Simulation summary

GaAlN2 (P3m1) / DFT (PBE) / volume per atom 11 Å3/atom
ZrCuSi2 (No. 129) / DFT (r2SCAN) (remark: doubtful) / density of states within about 0.4 eV of the Fermi energy 0.337 states/eV per atom
CaMg3H8 (No. 71), gold atom occupying a magnesium lattice site (site 1 of 2), site fraction 1/6 / SevenNet-0 (machine-learned potential) / energy of substitution 1.6 eV
W2MoSi6 (No. 12), aluminum atom occupying a silicon lattice site (next to 3 Mo, 5 Si and 2 W), site fraction 1/18 / PET-MAD-S 1.6 (machine-learned potential) / energy of substitution 0.0 eV
LiMg2 (No. 155), (10-10) surface, thickness t = 9.5 Å / DFT (PBE) / average nearest-neighbor distance 3.051 Å / height difference between the highest and lowest nuclei in the film 8.130 Å / shortest interatomic distance 3.004 Å
Mg2ZnO3 (No. 164), (10-10) surface, thickness t = 10.4 Å / MACE-MPA-0 (machine-learned potential) / γ_surf 2.3 J/m^2
ordered Hf0.75Ti0.25O2 (No. 121), neutral interstitial fluorine atom, cell size N_atoms = 24 / PBE0 (remark: doubtful) / theoretical maximum gap around the Fermi energy 3.746 eV
AsSbSTe2 (No. 160), nanosheet, 3L / PBE+D3(BJ) / average nearest-neighbor distance 2.828 Å / vertical distance between the top and bottom atoms 25.64 Å / average spacing between adjacent layers 9.520 Å
wurtzite AlAs (P63mc), (11-20) surface, 12.1 Å film / RPBE / conduction band minimum below the vacuum level 3.6 eV; vs experiment: AlAs (zincblende, F-43m): electron affinity = 3.5 eV (298 K)
Ga3Al3PSb5 (No. 156), neutral aluminum-site vacancy (site 1 of 3), cell size N_atoms = 36 / DFT (LDA) (remark: doubtful: the moment doesn't fit the electron count, so bands are partly filled on this k-mesh) / net magnetic moment of the simulation cell (spin only) 0.636 Bohr magnetons / largest single-site spin moment (m_max) 0.056 Bohr magnetons
β-CsCl, (110) surface, thickness t = 7.3 Å / hybrid DFT (HSE06) / theoretical smallest direct gap 5.104 eV; vs experiment: bulk CsCl (Pm-3m): band gap = 8.3 eV
Ta3B4 (No. 71), fluorine atom occupying a boron lattice site (9-fold site), site fraction 1/20 / r2SCAN+D3(BJ) / density of states within about 0.4 eV of the Fermi energy 0.248 states/eV per atom